DFT results

Calculations on PtSi₂O₆ in P4₂/mnm, #136 with HSE06 yield a computed smallest direct gap of 3.80 eV.

Calculations on Zn4AlSbTe4 in I-4 with HSE06 yield a computed bandgap of 2.02 eV.

With PBE, we obtain for GaCl in Cmcm a computed bandgap of 1.77 eV.

Calculations on LiMgAuSn in F-43m, #216 with PBE yield an average volume per atom of 19.4 Å³/atom. In experiments on it, the volume is 16.89 Å³/atom (diffraction).

With PBE, we obtain for LaFe₂Ga₂ in I4/mmm, #139 a net magnetization of 0.70 μB per atom.

Calculations on LuAlO₃ in C2/c, #15 with HSE06 yield an average volume per atom of 12.3 Å³/atom.

Calculations on ScNiAs in Pnma with r2SCAN yield a ΔHf of -1.09 eV/atom.

With r2SCAN+U, we obtain for CoF3 in Immm a largest atomic magnetic moment of 3.13 μB, a saturation magnetization of 0.00 T and an energy by which FM order is favored over the best competing order of -160.2 meV per magnetic atom. Measurements on CoF3 (R-3c) find an ordered moment of 4.4 μB (for Co, 4.2 K).

With HSE06, we obtain for PbSb2O6-type SrSb₂O₆ in P-31m, #162 a computed smallest direct gap of 5.14 eV, a volumetric mass density of 5.43 g/cm³ and an energy above the convex hull of competing phases of -127 meV per atom.

With PBE, we obtain for KNi₂As₄ in I4/mmm, #139 a ΔHf of -0.24 eV/atom.

With PBE, we obtain for Ir₂NiSi in Pnma, #62 a net magnetization of 0.00 μB per atom.

Calculations on Fe3(PO4)2 in P21/c with r2SCAN+U (remark: the magnetic order is undecided) yield a largest atomic magnetic moment of 3.42 μB, a saturation magnetization of 0.27 T and an energy by which FM order is favored over the best competing order of -4 meV per magnetic atom.

With r2SCAN+rVV10, we obtain for TiMnIr₂ in Fm-3m, #225 a net magnetization of 1.23 μB per atom.

Calculations on CdSiAsP in I2₁2₁2₁, #24 with r2SCAN yield a ΔHf of -0.24 eV/atom.

Calculations on Ga₂SeS in R3m, #160 with PBE yield a volumetric mass density of 3.85 g/cm³, an energy above the convex hull of competing phases of 11 meV per atom and a cohesive energy of the solid of 3.35 eV/atom.

With r2SCAN, we obtain for Rh₂Pt₄GeSi in Cm, #8 a bulk modulus B of 221 GPa.